First-principles data

At the r2SCAN with independent particles and r2SCANh's gap level, Ca$_{3}$HgTi$_{4}$O$_{12}$ [P2$_{1}$/m, monoclinic] (gap: own, wavelength: 589, thickness: 500) shows a spread of the onset of absorption between polarisations of 0.05 eV, an absorption coefficient at 589 nm of 0.00 per μm, a limiting solar efficiency of a film 500 nm thick of 0.5 %, an electronic permittivity by independent particles of 5.43 and a Abbe number of 15.9.
According to r2SCANh, Ti$_{2}$PoO$_{6}$ [Pnma, orthorhombic] has a calculated band gap of 3.70 eV.
According to HSEsol, BaHfN2 [P4/nmm] has an energy of formation of -1.50 eV per atom.
At the r²SCAN level, the (211) surface of Fe2NiSi [Fm-3m] shows a surface energy of 1.23 J/m².
At the r2SCAN+rVV10 level, rhombohedral silver bismuth diselenide shows a volume of 24.4 Å³ per atom. Experiment gives it a volume of 24.77 Å³/atom (diffraction).
At the r²SCAN level, GaGe$_{2}$Si$_{4}$As [R3m, rhombohedral] shows a Young's modulus of 146 GPa.
At the PBEsol level, Ni2ZnGe [Fm-3m] shows a resistivity at 300 K of 17.6 μΩ cm.
According to r2SCAN, with independent particles, TaWAs$_{2}$ [P$\bar{6}$m2, hexagonal] has a film's extinction coefficient k at 193 nm of 2.76, a film's refractive index n at 193 nm of 2.48 and a thickness for an optical density of 3 at 193 nm of 37 nm.
At the AMSET without the carriers' screening of phonons (r2SCAN's bands fitted to HSE06's, with spin-orbit coupling) level, Bi$_{2}$TeS$_{2}$ [R3m, rhombohedral] shows a share of polar phonons in the pure crystal's scattering of holes at 600 K of 92 %, a ratio of the best axis's peak power factor with holes at 600 K by AMSET to the worst axis's at that doping of 1.6, a peak power factor with holes at 600 K by AMSET along the best axis of 12.4 μW/(cm K²), a conductivity with 10¹⁹ holes per cm³ at 600 K by AMSET of 17 S/cm and a mobility with 10¹⁹ holes per cm³ at 600 K by AMSET of 10 cm²/(V s).
According to r²SCAN, FeInSn$_{2}$O$_{6}$ [R3, rhombohedral] has a density of 6.70 g/cm³, an energy above competing phases of 192 meV/atom, a cohesive energy of 4.60 eV/atom and a states at Fermi level of 0.21 per eV per atom.
At the Boltzmann transport at a constant relaxation time (r2SCAN's bands fitted to HSE06's, with spin-orbit coupling) level, Ag$_{3}$Sn$_{2}$Ge$_{3}$P$_{6}$ [I$\bar{4}$3m, cubic] (temperature: 300, bands: hse06, doping: 18) shows a Seebeck coefficient with 10¹⁸ holes per cm³ at 300 K from the bands alone of 624 μV/K, a conductivity mass with 10¹⁸ holes per cm³ at 300 K of 0.62 mₑ, a complexity factor with 10¹⁸ holes per cm³ at 300 K of 9.4, a peak power factor with holes at 300 K for 10 fs of 23.9 μW/(cm K²), a peak power factor with holes at 300 K for 10 fs along the best axis of 23.9 μW/(cm K²) and a ratio of the best axis's peak power factor with holes at 300 K to the worst axis's at that doping of 1.0.
According to r²SCAN, Cu$_{3}$S$_{4}$ [Fd$\bar{3}$m, cubic] has an energy of formation of -0.10 eV per atom.
According to r²SCAN, alpha-NaAlO2 [R-3m] (temperature: 300, grain: 20) has a lattice thermal conductivity in its best direction at 300 K by the Boltzmann equation in r2SCAN of 27.85 W/(m K), a mean lattice thermal conductivity with one isotope of each element at 300 K by the Boltzmann equation in r2SCAN of 23.01 W/(m K), a share of the heat-carrying phonons' scattering that is by four-phonon collisions at 300 K by the Boltzmann equation in r2SCAN of 6.6 %, a free path beyond which half of the heat is carried at 300 K by the Boltzmann equation in r2SCAN of 14.3 nm, a lattice thermal conductivity along a at 300 K by the Boltzmann equation in r2SCAN of 27.85 W/(m K) and a lattice thermal conductivity along b at 300 K by the Boltzmann equation in r2SCAN of 27.85 W/(m K).
At the LDA level, ErHg2Cd [Fm-3m] shows a density of 13.61 g/cm³ and a states at Fermi level of 0.29 per eV per atom.
At the r2SCAN+rVV10 level, Mg$_{2}$PdAgGeSb [P2$_{1}$/m, monoclinic] shows an energy of formation of -0.33 eV per atom.
At the r²SCAN level, HgBe$_{4}$TeSe$_{3}$ [R3m, rhombohedral] shows a volume of 19.8 Å³ per atom.
At the r2SCAN+rVV10 level, KInSb$_{4}$ [C2, monoclinic] shows a density of 4.94 g/cm³ and a cohesive energy of 2.71 eV/atom.
At the the Bethe-Salpeter equation for an X-ray absorption spectrum (on r2SCAN's bands) level, SiNOF$_{5}$ [P1, triclinic] shows a cross-section at the first peak of the O K edge by the Bethe-Salpeter equation of 8.11 Mb.
According to r2SCAN+rVV10, TlSbSe$_{2}$ [P$\bar{1}$, triclinic] has a lattice thermal conductivity in its best direction at 300 K by the Boltzmann equation in r2SCAN of 0.67 W/(m K).
According to r²SCAN, Fe2Co7Al2B8 [Immm] has a shear modulus of 150 GPa and a Young's modulus of 373 GPa.
At the r²SCAN level, Pd$_{6}$Ag$_{5}$Zn [P2/m, monoclinic] shows a density of 10.98 g/cm³, an energy above competing phases of 6 meV/atom, a cohesive energy of 3.53 eV/atom and a states at Fermi level of 0.35 per eV per atom.
According to r²SCAN, LiSrAsO$_{4}$ [P31c, trigonal] has a volume of 13.6 Å³ per atom.
At the r²SCAN level, Be$_{2}$GeO$_{4}$ [Pc, monoclinic] (temperature: 300) shows a lattice thermal conductivity along c at 300 K by the Boltzmann equation in r2SCAN of 58.87 W/(m K) and a rise in the lattice thermal conductivity in r2SCAN at 300 K with one isotope of each element of 7.2 %.
At the r2SCAN+U level, Li6Mg3CrGe2O12 [Pm] (remark: the magnetic order is undecided) shows a net moment of 0.08 μB per atom.
According to r2SCAN+rVV10, TeSeO4 [Cc] has an energy of formation of -0.95 eV per atom.
At the r2SCAN0 level, rutile hafnium dioxide shows a calculated least direct gap of 6.85 eV, a density of 9.37 g/cm³ and an energy above competing phases of 42 meV/atom. As measured, HfO2 (phase not stated) has a smallest direct gap of 5.9 eV and a density of 10.1 g/cm³.
At the r2SCAN+rVV10 level, Cs$_{2}$SnTe$_{3}$ [C2/m, monoclinic] shows a calculated band gap of 1.17 eV.
At the r²SCAN level, zinc-blende beryllium telluride shows a lattice thermal conductivity in its best direction at 300 K by the Boltzmann equation in r2SCAN of 77.32 W/(m K).
According to r²SCAN, AgCu$_{2}$PSe$_{4}$ [Pmn2$_{1}$, orthorhombic] (temperature: 300) has a lattice thermal conductivity along c at 300 K by the Boltzmann equation in r2SCAN of 0.88 W/(m K).
According to Boltzmann equation in r2SCAN+U, CuRhO$_{2}$ [P6$_{3}$/mmc, hexagonal] has a share of the lattice thermal conductivity that is tunnelling between modes at 300 K by the Boltzmann equation in r2SCAN+U of 1.48 %, a ratio of the best direction's lattice thermal conductivity to the worst's at 300 K by the Boltzmann equation in r2SCAN+U of 1.19, a lattice thermal conductivity in its worst direction at 300 K by the Boltzmann equation in r2SCAN+U of 64.07 W/(m K), a mean width of the phonons, as a share of their frequency, at 300 K by the Boltzmann equation in r2SCAN+U of 0.58 % and a mean lattice thermal conductivity in r2SCAN+U at 300 K of 72.2 W/(m K).
According to r²SCAN, a (110)-oriented surface of LaAgSe$_{2}$ [P2$_{1}$/c, monoclinic] has a surface energy of 0.54 J/m².
At the r²SCAN level, BaMgSc$_{2}$Al$_{2}$Si$_{2}$O$_{12}$ [C2, monoclinic] shows a bulk modulus of 98 GPa.